compound  space group  functional  remark  compression modulus [GPa]  lab value
ZrTaFe2  P4/mmm  DFT-PBEsol  -  199  -
Zn2SnSe4  P-42m  PET-MAD-S 1.6 (machine-learned potential)  -  42  -
Au$_{2}$Hg$_{2}$Sc$_{2}$TeS$_{5}$  P1  PET-OMAD-S (machine-learned potential)  -  28  -
Ga$_{2}$AlP$_{2}$As  I-4m2  DFT-PBEsol  -  81  -
NbTiGeSi$_{3}$  C2  PET-OMat-S (machine-learned potential)  -  147  -
HfPtSi  F-43m  PET-MAD-S 1.6+D3(BJ) (machine-learned potential)  -  177  -
AgAu$_{4}$Sn  F-43m  DFT (LDA)  -  133  -
Ti2Mo2C3  I4/mmm  PET-OMat-S (machine-learned potential)  -  231  -
Cd$_{2}$Zn$_{2}$S$_{3}$Te  P3m1  MACE-MPA-0 (machine-learned potential)  -  45  -
Cd3HgZn2S6  P3m1  Stillinger-Weber (force field)  -  76  -
MgCd2Zn2Se5  Imm2  PET-OMat-S (machine-learned potential)  -  48  -
NaLu$_{2}$NbO$_{6}$  R3  HSE03+SOC  -  109  -
Ba$_{2}$AlBiO$_{6}$  Fm-3m  MACE-MPA-0+D3(BJ) (machine-learned potential)  -  130  -
NaAlTe$_{2}$  P-3m1  DFT-PBEsol  -  38  -
TaMo2N3  R32  PET-OMat-S (machine-learned potential)  -  362  -
CrB-type ZrAl  Cmcm  DFT-PBEsol  -  114  -
Nb$_{5}$Zn  Cmmm  MACE-MPA-0 (machine-learned potential)  -  163  -
CrFe$_{4}$Ni  F-43m  PET-OMat-S (machine-learned potential)  -  134  -
SrCa$_{3}$Ru$_{4}$P$_{4}$  I4mm  DFT-PBEsol  -  42  -
PtAg$_{3}$  P4/mmm  DFT-PBEsol  -  150  -
zirconium germanate  I-4m2  rigid-ion Morse (force field)  doubtful: it relaxed to a cell whose proportions differ from the given one's by over 8%  217  ZrGeO4 (I41/a): bulk modulus = 238 GPa (high-pressure angle-dispersive powder X-ray diffraction)
half-Heusler VCoGe  -  PET-OMAD-S (machine-learned potential)  -  177  -
Cu$_{6}$S$_{2}$Se  I4/mmm  PBEsol+U  -  102  -
Be4GeSn  R-3m  PET-OMAD-S (machine-learned potential)  -  86  -
dititanium nitride  Cmcm  DFT-PBEsol  -  176  -
Pt$_{6}$Zn$_{2}$N  P4/mmm  DFT-PBEsol  -  224  -
Sr$_{2}$Ru$_{4}$SiGe$_{3}$  Amm2  DFT-PBEsol  doubtful: it relaxed to a cell whose proportions differ from the given one's by over 8%  91  -
CsRb3Se2  P-4m2  PET-OMat-S (machine-learned potential)  -  13  -
LiBaBi  P-6m2  rev-vdW-DF2  -  27  -
ZnAl$_{2}$Se$_{3}$S  Cm  PET-OMat-S (machine-learned potential)  -  46  -
SrHfP2  R-3m  DFT-PBEsol  -  84  -
Ir$_{2}$Au  I4/mmm  PET-OMAD-S (machine-learned potential)  -  259  -